* HfZr3O8 (space group Pmmm): r2SCAN calculated band gap 3.8 eV
* GaBNP (space group P-6m2), -1.2% biaxial strain in the (0001) plane: HSE06@PBE calculated band gap 0.6 eV
* ZnGeSe2, 2D slab, lattice fixed to that of CdGeSe2: LDA calculated band gap 0.8 eV
* Ba2TiSnO6 (space group P4/mmm): PBEsol0 calculated band gap 4.0 eV
* Mg2SiGeO6 (space group Cm): HSE03 calculated band gap 5.1 eV
* Al3B2As3Bi2 (space group R3m), pressurized to 4 GPa: r2SCAN calculated band gap 0.0 eV
* GeSi5N8 (space group I-4): PW91 calculated band gap 3.4 eV
* AuNiPdSn (space group P3m1), (11-20) plane strained biaxially by -3%: r2SCAN calculated band gap 0.0 eV
* Li2Se (space group Fm-3m): HSE06 calculated band gap 3.8 eV
* tin monoselenide (space group Fm-3m), lattice fixed to that of SnS: rev-vdW-DF2 calculated band gap 0.4 eV [experiment: unstrained SnSe (Pnma): band gap 0.9 eV (indirect)]
* Ba2OI2 (space group Ibam): PBE0@PBE calculated band gap 4.7 eV
* HfZr2NbN4 (space group R3m), -1.5% uniaxial strain along [0001]: PBEsol calculated band gap 0.0 eV
* Zn2HfSiO6 (space group R3): PBE0@PBE calculated band gap 6.2 eV
* RbBe2BO3F2 (space group R32), under uniaxial strain of -1% in the [0001] direction: mBJ calculated band gap 9.8 eV [experiment: unstrained RbBe2BO3F2 (R32): optical gap 8.18 eV (UV absorption edge)]
* AlP (space group P63/mmc): r²SCAN+rVV10 calculated band gap 1.2 eV [experiment: AlP (F-43m): band gap 2.5 eV (300 K)]
* Nb2S3Se, sheet, +2.4% biaxial strain in its plane: PBEsol calculated band gap 0.0 eV